DFT results

According to GAM, Fe₈Co [I4/mmm] has a N(E) within ~0.2 eV of EF of 0.754 states/eV per atom, an electron spin polarization in an energy window around EF of -67.09 % and a largest on-site spin moment of 2.789 Bohr magnetons.
At the WC level, Mn₂RuAuSb₂ [P4̄m2] (ε_[110] = +3%, uniaxial) shows a N(E) within ~0.2 eV of EF of 0.507 states/eV per atom, an electron spin polarization in an energy window around EF of 54.48 % and a largest on-site spin moment of 3.607 Bohr magnetons.
At the GW (G₀W₀@PBE) level, V₂RhPd [P4/mmm] shows a N(E) within ~0.2 eV of EF of 0.826 states/eV per atom and a Fermi velocity averaged over the Fermi surface of 4.142 10⁵ m/s.
According to r²SCAN+SOC, Nb₂Co₃Cu [R3̄m] has a N(E) within ~0.2 eV of EF of 1.245 states/eV per atom.
At the optB86b-vdW level, CaAuBi [P6₃mc] (+3% (0001) biaxial strain) shows a N(E) within ~0.2 eV of EF of 0.163 states/eV per atom, a strain energy per atom of 18.33 meV/atom and a mean biaxial stress (tension positive) of 3.549 GPa.
At the r2SCAN meta-GGA level, Lu3Ru2Zn4 [C2/m] (on the lattice of La3Ru2Zn4) shows a N(E) within ~0.2 eV of EF of 0.503 states/eV per atom, a G_Hill of 17.76 GPa, a Young's modulus E in the Hill approximation of 43.64 GPa, a νH of 0.229, a speed of sound (longitudinal, polycrystalline) of 2.474 km s⁻¹ and an isotropic aggregate VS of 1.467 km s⁻¹.
At the MS-PBEl level, Sc₅Pt₄Hg [P4/mmm] shows a N(E) within ~0.2 eV of EF of 0.544 states/eV per atom.
According to GGA-PBEsol, Ti₂CrIr₂CuGa₂ [P4̄m2] has a N(E) within ~0.2 eV of EF of 0.539 states/eV per atom, an electron spin polarization in an energy window around EF of -44.43 % and a largest on-site spin moment of 1.289 Bohr magnetons.
According to DFT-LDA, Ca4Ni4Al [C2/m] (remark: doubtful) has a N(E) within ~0.2 eV of EF of 0.535 states/eV per atom.
According to DFT-LDA, Fe3Ni5 [P4/mmm] (at 6 GPa) has a N(E) within ~0.2 eV of EF of 0.832 states/eV per atom, an electron spin polarization in an energy window around EF of -42.76 % and a largest on-site spin moment of 2.483 Bohr magnetons.
At the DFT-LDA level, Pd₂Se₃ [R3̄m] shows a N(E) within ~0.2 eV of EF of 0.353 states/eV per atom.
According to BEEF-vdW, Cu₆Sn [R3̄m] has a N(E) within ~0.2 eV of EF of 0.300 states/eV per atom.
According to OFR2, V₂B [I4/mcm] has a N(E) within ~0.2 eV of EF of 0.591 states/eV per atom.
At the HSE12s+SOC level, Mg3Pd4Al2 [P-3m1] (on the lattice of Mg3Pd4Hg2) (remark: doubtful) shows a N(E) within ~0.2 eV of EF of 0.304 states/eV per atom.
At the BEEF-vdW level, MgO4 [P2/m] (remark: doubtful: a missing or small moment may come from starting with too little spin, or none) shows a N(E) within ~0.2 eV of EF of 0.518 states/eV per atom.
According to GGA-PBEsol, YCu₂Si [Cmcm] has a N(E) within ~0.2 eV of EF of 0.498 states/eV per atom.
According to DFT-LDA, Ag5Au2 [I4/mmm] has a N(E) within ~0.2 eV of EF of 0.290 states/eV per atom.
At the HSE06 hybrid DFT level, Ca₃InNSb₂ [Immm] shows a N(E) within ~0.2 eV of EF of 0.050 states/eV per atom.
According to GGA-PBEsol, Ta₄Re [I4/m] has a N(E) within ~0.2 eV of EF of 0.794 states/eV per atom.
According to OFR2, Ba₂Pd₆GaAs [R3̄m] (-1.5% uniaxial deformation along [0001], cell otherwise fixed) (remark: doubtful: the average over energy may be far from the value at the Fermi level itself, and can even change the other way) has a N(E) within ~0.2 eV of EF of 0.311 states/eV per atom.
At the r2SCAN meta-GGA level, RhCo₂Ni₂Al₅ [P4/mmm] shows a N(E) within ~0.2 eV of EF of 0.476 states/eV per atom, a G_Hill of 104.5 GPa, a Young's modulus E in the Hill approximation of 265.3 GPa, a C11 of 291.3 GPa, a C12 of 136.3 GPa and a C13 of 152.0 GPa.
According to rev-vdW-DF2, GeTiSe₃ [R3̄] (under 1.5 GPa) has a N(E) within ~0.2 eV of EF of 0.556 states/eV per atom and a largest on-site spin moment of 0.000 Bohr magnetons.
According to DFT-LDA, Cs₃PbSb₃ [Cm] has a N(E) within ~0.2 eV of EF of 0.141 states/eV per atom.
At the GGA-PBEsol level, Au₂In₄Sn [I4mm] (ε_[001] = -3.6%, uniaxial) shows a N(E) within ~0.2 eV of EF of 0.438 states/eV per atom, a strain energy per atom of 3.084 meV/atom and a σ (uniaxial, tension positive) of -1.097 GPa.
At the r2SCAN meta-GGA level, EuAuTeF [P4/nmm] shows a N(E) within ~0.2 eV of EF of 1.694 states/eV per atom, an electron spin polarization in an energy window around EF of 99.94 %, a G_Hill of 10.32 GPa, a Young's modulus E in the Hill approximation of 29.26 GPa, a C11 of 91.92 GPa and a C12 of 46.58 GPa.
According to DFT-LDA, La2PdNiSb2 [P-6m2] has a N(E) within ~0.2 eV of EF of 0.571 states/eV per atom.
According to GGA-PBEsol, Hf₂In₂C [R3̄m] (+3% (0001) biaxial strain) has a N(E) within ~0.2 eV of EF of 0.379 states/eV per atom, a strain energy per atom of 25.70 meV/atom and a mean biaxial stress (tension positive) of 6.865 GPa.
At the GGA-PBEsol level, stannite Cu₂MnSnS₄ [I4̄2m] (+1% uniaxial deformation along [001], cell otherwise fixed) shows a N(E) within ~0.2 eV of EF of 0.150 states/eV per atom, an electron spin polarization in an energy window around EF of 26.91 %, a largest on-site spin moment of 4.009 Bohr magnetons, a strain energy per atom of 0.442 meV/atom and a σ (uniaxial, tension positive) of 0.928 GPa. In the lab, unstrained Cu2MnSnS4 (I-42m) shows an ordered moment of 4.28 μB (single crystal, for Mn, 2 K, single-crystal neutron diffraction).
According to SOGGA, Ta2Pd [I4/mcm] has a N(E) within ~0.2 eV of EF of 0.941 states/eV per atom.
At the DFT-LDA level, BaPbNCl [Pmm2] (at 6 GPa) shows a N(E) within ~0.2 eV of EF of 0.229 states/eV per atom and a Fermi velocity averaged over the Fermi surface of 4.751 10⁵ m/s.
According to optB88-vdW, Ta₃Cr₂Mo₄ [P3̄m1] (ε_[11̄00] = +2.25%, uniaxial) has a N(E) within ~0.2 eV of EF of 0.622 states/eV per atom.
At the GGA-PBEsol level, LaCuO3 [R-3c] (-1% biaxial strain in the (0001) plane) shows a N(E) within ~0.2 eV of EF of 0.253 states/eV per atom, a strain energy per atom of 2.149 meV/atom and a mean biaxial stress (tension positive) of -2.709 GPa.